Formula	Symmetry	experiment	Theory	Remark	ΔHf [eV atom⁻¹]
VGe₂	I4/mmm, tetragonal	-	SCAN+rVV10	-	-0.22
MnWCr₄	Pmma, orthorhombic	-	PET-OMat-S (machine-learned potential)	-	0.12
Mg₃RuPd₂InGe₂	Amm2, orthorhombic	-	HSE	-	-0.52
ZrCoGe	P63/mmc	-	DFT-LDA	-	-0.69
Sr₂PbO₄	P2₁/c, monoclinic	Sr2PbO4 (Pbam): formation enthalpy = -1565 kJ/mol (powder, 298.15 K, isoperibol solution calorimetry in 6M HCl)	MACE-MPA-0 (machine-learned potential)	-	-2.13
SrRhAs	P213	-	SevenNet-0 (machine-learned potential)	-	-0.87
CoAg₂Cu₃	P3m1, trigonal	-	r²SCAN	-	0.21
ordered Al₀.₅Ga₀.₅Br₃	Fm-3m, cubic	-	HSE	doubtful: it includes the strain energy of another functional's geometry	-0.72
HfZrS2Se2	Cm	-	optB88-vdW	doubtful: it includes the strain energy of another functional's geometry	-1.59
C₇H₈O₂S	P-1, triclinic	-	r2SCAN+D3(BJ)	-	-0.26
C₁₀H₈I₂N₂Pt	C2/c, monoclinic	-	MACE-MPA-0 (machine-learned potential)	doubtful: it includes the strain energy of another functional's geometry	-0.07
NaBiTi₂O₆	P4mm, tetragonal	-	GGA-PBEsol	doubtful: it relaxed to a cell whose proportions differ from the given one's by over 8%	-2.49